DFT results

cadmium(II) chloride (CdCl2) (space group R-3m, #166), [1-100], [0001] shear strain component = +1.5% by r2SCAN+D3(BJ) → lowest optical phonon at the zone centre (negative if imaginary) 135.5 cm⁻¹
Cd5ZnO6 (space group Amm2) by GGA-PBEsol → density of states within about 0.4 eV of the Fermi level 0.036 states/eV per atom
GeO4Sn (space group P2/c, #13) by r²SCAN → shortest distance from O to its first shell of neighbours 1.855 Å, longest distance from O to its first shell of neighbours 2.129 Å
HfO4Zr (space group P-4m2, #115), -1% equibiaxial strain in (001) by GGA-PBE → lowest optical phonon at the zone centre (negative if imaginary) 79.86 cm⁻¹
L12 Fe3Ni (space group Pm-3m, #221), (111) in-plane biaxial strain of -3.6%, no out-of-plane cell relaxation by GGA-PBE → net magnetic moment 1.20 μB per atom
Fe3Mo5Zr4 (space group C2/m, #12), +1% [010] uniaxial strain by PET-OMat-S (machine-learned potential) → energy relative to the unstrained cell 0.672 meV/atom, uniaxial stress, positive in tension 1.334 GPa
AuITe (space group P2_1/c, #14), -3% equibiaxial strain in (010) by PBE+D3(BJ) → energy relative to the unstrained cell 5.238 meV/atom, mean in-plane stress, positive in tension -0.872 GPa
bcc aluminium by GGA-PBE (remark: doubtful: it includes the strain energy of another functional's geometry) → energy relative to the fcc structure 109.0 meV/atom
CdCrSi (space group C2, #5) by GGA-PBEsol → formation energy 0.20 eV per atom
nickel (Ni) (space group I4/mmm, #139) by LDA → lattice constant a 2.865 Å, lattice constant c 2.469 Å, density 9.618 g/cm³, mean distance to the nearest neighbour 2.372 Å, shortest distance from Ni to its first shell of neighbours 2.372 Å, longest distance from Ni to its first shell of neighbours 2.469 Å [measured: Ni (α): density = 8.9 g/cm³ (293 K)]
SrNbO3 (space group Imma) by MACE-MPA-0 (machine-learned potential) → volume 13.4 Å³ per atom [measured: SrNbO3 (Pnma): volume = 13.07 Å³/atom (diffraction)]
C3Nb2Ta (space group I4/mmm, #139) by GGA-PBEsol → density 10.14 g/cm³, mean distance to the nearest neighbour 2.211 Å, lattice constant a 3.143 Å, lattice constant c 13.35 Å, mean distance from the C site to its 6 nearest neighbours 2.224 Å